DFT results

According to PBE+SOC, rock-salt NaBr in Fm-3m has an atomic volume of 27.6 A^3/atom. Experiment gives NaBr (Fm-3m) a volume of 26.65 Å³/atom (305 K, diffraction). According to PBE+D3, BeCd4Zn3Se8 in Pm, #6 (remark: doubtful: it includes the strain energy of another functional's geometry) has a formation energy per atom of -0.61 eV/atom. At the MS2 level, CeLaFe2Si2 in P4mm, #99 (remark: doubtful) shows a density of states N(E) averaged over approximately E_F ± 0.2 eV of 0.671 states/eV per atom. According to PET-OMAD-S (machine-learned potential), CdAs in Pbca, #61 (+0.8% equibiaxial strain in (001)) has an atomic volume of 23.5 A^3/atom. At the PET-OMat-S (machine-learned potential) level, WMoN2 in P3m1, #156 (P3m1 atomic arrangement with 6% mixed pairs) shows a single-crystal elastic constant C44 of 206.4 GPa, a highest Γ-point phonon frequency of the simulation cell of 616.1 cm^-1 and a total energy with respect to the P3m1 configuration with 12% unlike-atom pairs of 3.058 meV per atom. At the PBE+D3(BJ) level, Zn3SeTe2 in P3m1 shows an electron effective mass m* of 0.09 mₑ. At the MACE-MPA-0 (machine-learned potential) level, YIn2Ga9N12 in P1, #1 (-3% equibiaxial strain in (010)) shows an atomic volume of 12.3 A^3/atom. At the GGA-PBE level, SnGePb6 in P-42m, #111 (+1.5% equibiaxial strain in (001)) shows a density of states N(E) averaged over approximately E_F ± 0.2 eV of 0.285 states/eV per atom, an energy difference ΔE with respect to the unstrained lattice of 1.558 meV per atom and an average in-plane stress (tensile positive) of 0.393 GPa. At the GGA-PBE level, BaHfAu8Sb4 in C2/m, #12 shows an atomic volume of 23.1 A^3/atom. At the GGA-PBE level, anatase TiO2 in I41/amd (at 12 GPa) shows an atomic volume of 11.0 A^3/atom. Experiment gives TiO2 (I41/amd) at ambient pressure a volume of 11.37 Å³/atom (298 K, diffraction). According to r2SCAN+rVV10, Y6ScInN8 in C2/m, #12 (under uniaxial strain of +2.25% in the [001] direction) has a m_h* (harmonic average over directions) of 0.526 mₑ. According to AM05, Na3BaLuSe4 in P-43m, #215 (under uniaxial strain of +1.5% in the [001] direction) has a computed electronic band gap of 2.48 eV. At the LDA level, CdZn4S5 in I-4m2, #119 shows a formation energy per atom of -0.84 eV/atom. According to PET-OMat-S (machine-learned potential), Pb2MgSeTe2 in P-3m1 (on the lattice of Pb2CdSeTe2) has a single-crystal elastic constant C44 of 26.34 GPa, a ν_H of 0.284, a longitudinal wave speed c_L in a polycrystal of 3.110 km s⁻¹, an aggregate shear-wave velocity V_S of 1.708 km s⁻¹ and a Debye temperature Θ_D from the average sound velocity of 179.9 K. According to GGA-PBE, HAlO2 in Pmn2_1, #31 has an atomic volume of 7.3 A^3/atom. Experiment gives it a volume of 7.05 Å³/atom (diffraction). According to GGA-PBE, Ru2NiAl in Fm-3m (at 4 GPa) has a density of states N(E) averaged over approximately E_F ± 0.2 eV of 1.102 states/eV per atom and an avg. Fermi velocity v_F of 2.788 10⁵ m/s. According to GGA-PBE, RuNiSi2 in P2_1, #4 has a formation energy per atom of -0.58 eV/atom. At the rev-vdW-DF2 level, In5GaAs6 in P31m, #157 shows an atomic volume of 28.1 A^3/atom. According to GGA-PBEsol, an isolated sheet of MnI2 has a m_h* (harmonic average over directions) of 0.560 mₑ and a largest on-site spin moment of 4.295 μ_B. At the GGA-PBE level, MgHgZnO3 in P3m1 shows a computed electronic band gap of 0.00 eV. According to GGA-PBEsol, MnTe in P6_3/mmc, #194 (under uniaxial strain of -1% in the [11-20] direction) (remark: not the ground state; doubtful) has an atomic volume of 20.7 A^3/atom. In experiments on unstrained MnTe (Fm-3m), the volume is 26.73 Å³/atom (diffraction). According to r²SCAN, AgBr in F-43m, #216 ((001) in-plane biaxial strain of +1.5%, no out-of-plane cell relaxation) has a m_h* (harmonic average over directions) of 0.675 mₑ, an energy difference ΔE with respect to the unstrained lattice of 2.574 meV per atom and an average in-plane stress (tensile positive) of 0.918 GPa. As measured, unstrained AgBr (Fm-3m) has a hole mass of 1.71 m_e (single crystal, polaron mass; one of two values from band anisotropy, cyclotron resonance). At the PBE+D3(BJ) level, NbWS2Se2 in P3m1 shows a density of states N(E) averaged over approximately E_F ± 0.2 eV of 0.464 states/eV per atom. According to GGA-PBE, Li8ZrO6 in R-3, #148 has a m_h* (harmonic average over directions) of 1.302 mₑ. According to GGA-PBEsol, InGaAs2 in Cm, #8 (-2% equibiaxial strain in (001)) has a computed electronic band gap of 0.00 eV. Experiment gives unstrained Ga0.5In0.5As (alloy, F-43m) a band gap of 0.75 eV. At the GGA-PBEsol level, HfTaNi6 in P-6m2, #187 (-1% equibiaxial strain in (11-20)) shows a cell parameter a of 5.103 Å, a unit-cell edge length c of 4.208 Å, a ρ of 12.34 g cm⁻³, an average nearest-neighbor distance ⟨d_NN⟩ of 2.479 Å, a d_min(Ta–first shell) of 2.552 Å and a distance from Ta to its farthest first-shell neighbor of 2.598 Å. At the PBE0@PBE level, MgCdZn2O4 in P3m1, #156 (under uniaxial strain of -3% in the [1-100] direction) shows a computed electronic band gap of 2.63 eV. At the rev-vdW-DF2 level, FeNbSe4 in P2/m, #10 shows a net magnetic moment μ of 0.13 Bohr magnetons per atom. According to GGA-PBE, Pd in Fm-3m has a density of states N(E) averaged over approximately E_F ± 0.2 eV of 2.248 states/eV per atom and an avg. Fermi velocity v_F of 2.745 10⁵ m/s. At the GGA-PBE level, HgMg2STe2 in P3m1, #156 shows a bulk elastic modulus of 38 GPa. At the GGA-PBEsol level, AuAl in Pnma shows an atomic volume of 17.0 A^3/atom. According to MACE-MPA-0 (machine-learned potential), Co3Pt2Ni3 in P4mm has a G_VRH of 106.3 GPa, a Young's modulus (Voigt–Reuss–Hill average) of 273.3 GPa, a single-crystal elastic constant C11 of 319.3 GPa, a single-crystal elastic constant C12 of 157.0 GPa, a single-crystal elastic constant C13 of 163.9 GPa and a single-crystal elastic constant C33 of 299.7 GPa.